Within DFT (r2SCAN), AlAsC2Mn4 [P-6m2] (ISPIN = 1) is found to have a calculated electronic band gap of 0.00 eV. Within HSE06+D3, VS2H [R3m] (+3% uniaxial strain along [1-100]) (remark: doubtful) is found to have an electron effective mass of 0.97 m0. Within HSE06+D3(BJ), C8H18N4O6 [P2_1/c] is found to have a calculated electronic band gap of 5.24 eV. Within HISS, C2Ge13Si [Cm] (uniaxial strain ε = -2% along [001]) is found to have a cell volume per atom of 18.9 Å^3/atom. Within MACE-MPA-0 (machine-learned potential), Al3Nb2Ni [R-3m] is found to have a cell volume per atom of 15.1 Å^3/atom. Within r²SCAN0, Cu2SSc2Se2Te [P1] (in the Cu2Al2Se2TeS lattice) is found to have a calculated minimum vertical band gap of 2.854 eV. Within PET-OMat-S (machine-learned potential), Ge3NiY2 [P6/mmm] is found to have a cell volume per atom of 19.8 Å^3/atom. C11H7N [P2_1] (pressurized to 3 GPa) was studied in rVV10, where its cell volume per atom equals 8.5 Å^3/atom. When C11H7N (P21) at ambient pressure is measured, the volume is 10.20 Å³/atom (100 K, diffraction). Cl6CoNi [P-31m] (uniaxial ε_[0001] = +3%, ε_⊥ = 0) was studied in r²SCAN+rVV10 (remark: doubtful: the average over energy may be far from the value at the Fermi level itself, and can even change the other way), where its N(E) within ~0.2 eV of E_F equals 0.481 states/eV per atom. Within DFT (r2SCAN), C5Hf3NSc2Y [P1] is found to have a cell volume per atom of 13.0 Å^3/atom. Within PET-OMat-S (machine-learned potential), AlNb2Ni5 [Pmmm] (remark: doubtful: it relaxed to a cell whose proportions differ from the given one's by over 8%) is found to have a compression modulus of 182 GPa. Zr5Ni3 [P4/mmm] was studied in EAM (force field), where its compression modulus equals 118 GPa. Al2Ba2O5 [P4/mmm] was studied in SevenNet-0 (machine-learned potential) (remark: without LO-TO splitting), where its highest optical phonon frequency at Γ equals 767 cm⁻¹. Within WC, Cs3AlF6 [Fm-3m] is found to have a calculated minimum vertical band gap of 6.585 eV. Cd2SnZn2Te5 [Cc] was studied in DFT (r2SCAN), where its heat of formation equals -0.42 eV/atom. Within DFT (r2SCAN), Co3Ni [Pmmn] is found to have a N(E) within ~0.2 eV of E_F of 0.563 states/eV per atom, a near-E_F spin polarization of -60.60 % and a highest spin moment of any atom of 1.846 Bohr magnetons.